InTeBr (C2/m); rMS-RPBEl; hole eff. mass (directional harmonic avg.): 0.735 m₀
AgAlSTe (C2), C2 ordered phase; DFT-r2SCAN; electron effective mass m*: 0.21 m₀
inverse spinel Mg2TiO4 (Imma), under biaxial strain of -1.5% in the (001) plane; PET-MAD-S 1.6 (machine-learned potential); V/N: 10.6 Å^3/atom
BaHfSe3 (P63/mmc), on the lattice of BaTiSe3; DFT-r2SCAN; mean distance to the closest neighbouring atom: 2.810 Å; avg. NN distance at the Hf site (6 neighbors): 2.627 Å
Ag3In (I4/mmm), under uniaxial strain of -1.6% in the [001] direction; DFT-PBEsol; V/N: 17.7 Å^3/atom [experiment: unstrained Ag3In (Pm-3m): volume = 17.79 Å³/atom (diffraction)]
In2MnHf2S6 (C2/m); DFT-HSE06; largest local magnetic moment (spin contribution): 4.425 Bohr magnetons
Fe7Ga3 (C2/m); r2SCAN+rVV10; V/N: 12.2 Å^3/atom
Ti2Ru2In (P4/mbm), at the lattice parameters of Ti2Ni2In; DFT-PBEsol; mean density of states in a window of roughly ±0.2 eV centred on EF: 0.946 states/eV per atom